Bi4Ti3O12 [C2/m], +0.8% biaxial strain in the (001) plane by GGA-PBE -> V/N 13.6 Å^3/atom [experimental value: unstrained Bi4Ti3O12 (Fmmm): volume 12.97 Å³/atom (diffraction)]
MnFe2Co [Pmmm], -2.25% uniaxial strain along [100] by GGA-PBE -> V/N 11.3 Å^3/atom
GdAlO3 [P3m1] by r²SCAN+rVV10 -> V/N 12.3 Å^3/atom [experimental value: GdAlO3 (Pnma): volume 10.38 Å³/atom (295 K, diffraction)]
ordered Sn0.25Ge0.25Si0.5O2 [P2/m] by SevenNet-l3i5 (machine-learned potential) -> V/N 9.4 Å^3/atom
In2AlN3 [Imm2] by GGA-PBEsol -> V/N 13.6 Å^3/atom
ordered W0.5Mo0.5Ge0.5Si1.5 [Amm2], -0.75% uniaxial strain along [010] by GGA-PBE -> V/N 14.0 Å^3/atom
GaSb by LAK -> V/N 30.6 Å^3/atom
FeGa4 [Im-3m] by GGA-PBEsol (remark: doubtful) -> V/N 16.6 Å^3/atom
TiCl2 [P-3m1], at 1.5 GPa by DFT-LDA -> V/N 17.3 Å^3/atom
HgO [P3221], -0.75% uniaxial strain along [1-100] by PBE+D3 -> V/N 15.9 Å^3/atom [experimental value: unstrained HgO (Imm2): volume 16.13 Å³/atom (diffraction)]
TaP [P-6m2], +1.2% biaxial strain in the (0001) plane by r²SCAN -> V/N 16.1 Å^3/atom
La11Ni4In9 [Cmmm] by GGA-PBEsol -> V/N 26.0 Å^3/atom
Co3Cu3Sn2 [R-3m] by GGA-PBE -> V/N 13.8 Å^3/atom
TiSi2O6 [C2] by GGA-PBEsol -> V/N 13.5 Å^3/atom
NiCu [Cmmm] by GGA-PBE -> V/N 11.4 Å^3/atom
sillimanite (Al2SiO5) [Pnma] by r²SCAN -> V/N 10.4 Å^3/atom [experimental value: volume 10.37 Å³/atom (diffraction)]